Simulation summary

cubic Bi3ZnN [Pm-3m, #221], lattice fixed to that of Ir3ZnN by WC (remark: doubtful) -> DOS within ~0.2 eV of E_F 0.554 states/eV per atom
trigonal In2GaAlN4 [P3m1, #156], (11-20) plane strained biaxially by +1% by DFT-PBE -> electron effective mass 0.08 m0
orthorhombic Pb2BiNbO6 [Amm2, #38] by optB86b-vdW -> electron effective mass 0.58 m0
KBiHf2O6 [P4/mmm] by DFT-PBE -> calculated VBM–CBM gap 2.13 eV
CrMoN2 [P-3m1] by DFT-PBE -> total magnetic moment per atom 0.05 μB per atom
monoclinic Pt4S3Se3Te2 [Pm, #6] by PBE+D3(BJ) -> density ρ 9.203 g/cm^3, mean NN distance 2.475 angstrom, unit cell dimension a 6.279 angstrom, cell length b 3.696 angstrom, c-axis lattice parameter 11.08 angstrom, conventional-cell β 106.2 °
hexagonal silicon diphosphate [P6_3/m, #176], (0001) plane strained biaxially by +1.5% by SevenNet-0 (machine-learned potential) -> lowest zone-center optical phonon frequency (negative if imaginary) 86.43 1/cm
rock-salt SnSe [Fm-3m], -2% biaxial strain in the (001) plane by DFT-r2SCAN -> energy relative to the unstrained structure 11.10 meV per atom, average of the two in-plane principal stresses (tension taken as positive) -3.404 GPa
alpha-NaOH [Cmcm], -0.5% uniaxial strain along [100] by revPBE+D3(BJ) -> electron effective mass 0.52 m0
rhombohedral Ga2Al2AsSb3 [R3m, #160], -2.25% strain applied along the [0001] axis by DFT-PBEsol (remark: without LO-TO splitting) -> highest-frequency Γ mode without LO–TO splitting 337 1/cm
chalcopyrite magnesium silicon arsenide by GLLB-SC -> calculated lowest direct bandgap 2.162 eV [expt.: band gap 1.83 eV]
Sr2ZrSnO6 [P4/mmm] by DFT-PBE -> electron effective mass 0.32 m0
tetragonal scandium orthotantalate [P-4m2, #115] by DFT-r2SCAN -> calculated lowest direct bandgap 3.312 eV
cubic tungsten(IV) sulfide [Pa-3, #205] by DFT-r2SCAN -> DOS within ~0.4 eV of E_F 1.009 states/eV per atom
rhombohedral Gd2GaAlO6 [R3, #146] by DFT-PBEsol -> calculated VBM–CBM gap 3.18 eV
tetragonal divanadium nitride [P4_2/mnm, #136] by DFT (LDA) -> V/N 10.2 Å^3/atom